Simulation summary

| Crystal | Symmetry | System | measured | Method | Remark | IP [eV] |
|---|---|---|---|---|---|---|
| wurtzite CuCl | P63mc | (10-10) surface, 13.2 Å film | - | DFT-PBE | - | 5.36 |
| CsCNS | Pnma, No. 62 | (100) surface, 12.3 Å thick film | - | HSE06@PBE | - | 6.28 |
| IrSbTe | Pca21 | (100) surface, 12.8 Å film | - | DFT (LDA) | - | 5.03 |
| CdAs | Pbca, No. 61 | (001) surface, 12.2 Å thick film | - | HSE06@PBE | - | 4.86 |
| NaScZn4N4 | P2/m | (100) surface, 5.8 Å film | - | DFT-PBE | - | 3.38 |
| GaAl3As4 | Cm, No. 8 | (010) surface, 4.0 Å thick film | - | HSE06@PBE | - | 6.10 |
| InSbTe3 | R3m | sheet, 1 layer | - | r2SCAN+rVV10 | doubtful | 4.96 |
| ScCl3 | - | free-standing 2D crystal | - | DFT-PBE | - | 8.20 |
| InGaP2 | Pmn2_1, No. 31 | (100) surface, 8.0 Å thick film | - | HSE06@PBE | - | 5.72 |
| Cd2ZnTe3 | P3m1, No. 156 | (11-20) surface, 4.6 Å thick film | - | DFT (LDA) | - | 5.61 |
| Ta2O5 | Pmmn, No. 59 | (010) surface, 19.7 Å thick film | - | revPBE | - | 5.22 |
| MgO | Fm-3m | (110) surface, 6.0 Å film | MgO (Fm-3m): ionisation energy 6.7 eV (MIES) | DFT-PBEsol | - | 4.77 |
| InGa7Se8 | - | free-standing 2D crystal | - | DFT-PBEsol | - | 5.91 |
| zinc-blende AlAs | F-43m | (110) surface, 10.0 Å film | AlAs (F-43m): ionisation energy 6 eV | DFT-PBEsol | - | 5.35 |
| β-Si3N4 | - | (0001) surface, 4.4 Å thick film | - | DFT-PBEsol | - | 5.88 |
| Ba2Ag2PBi | P-6m2 | (11-20) surface, 9.4 Å film | - | r2SCAN+D3(BJ) | - | 3.64 |
| greenockite (CdS) | - | (11-20) surface, 6.2 Å thick film | CdS (P63mc): ionisation energy 7.21 eV | DFT-PBEsol | - | 6.09 |
| Ga8TeSe3S4 | - | sheet | - | WC | doubtful | 5.86 |
| hexagonal diamond Sn | - | (10-11) surface, 8.8 Å film with H-terminated surfaces | - | DFT (LDA) | - | 4.63 |
| CsKPtCl3Br3 | R3m, No. 160 | (11-20) surface, 7.5 Å thick film | - | r2SCAN+D3(BJ)-ATM | - | 6.94 |
| PbZnS2 | R3m, No. 160 | (11-20) surface, 7.8 Å thick film | - | HSE06@PBE | - | 5.70 |
| CdHgSeTe | P3m1, No. 156 | (11-20) surface, 6.6 Å thick film | - | DFT (LDA) | - | 5.66 |
| LiAgTe | F-43m, No. 216 | (110) surface, 6.9 Å thick film | - | DFT-PBEsol | - | 4.34 |
| Al2O3 | R3m | (11-20) surface, 6.0 Å film | - | DFT-PBEsol | - | 6.72 |
| rutile TiO2 | - | (110) surface, 16.2 Å thick film | ionisation energy 8.2 eV ((110) face) | DFT (LDA) | - | 7.63 |
| Mg2SnZnO4 | I4mm, No. 107 | (110) surface, 10.9 Å thick film | - | DFT-PBE | - | 4.33 |
| MgPbO2 | P4/nmm, No. 129 | (100) surface, 4.0 Å thick film | - | DFT-PBEsol | - | 4.79 |
| Sb2Te3 | - | free-standing 2D crystal | - | SCAN | - | 5.09 |
| YInAl2N4 | R3m, No. 160 | (11-20) surface, 7.8 Å thick film | - | DFT-PBEsol | - | 4.01 |
| InGa2As3 | Imm2, No. 44 | (010) surface, 18.7 Å thick film | - | PBE+D3 | - | 4.75 |
| CoAlO3 | R-3, No. 148 | (11-20) surface, 9.6 Å thick film | - | DFT-PBEsol | - | 5.93 |
| PtNiO4 | C2/m, No. 12 | free-standing 2D crystal, 2-layer | - | DFT (LDA) | - | 7.60 |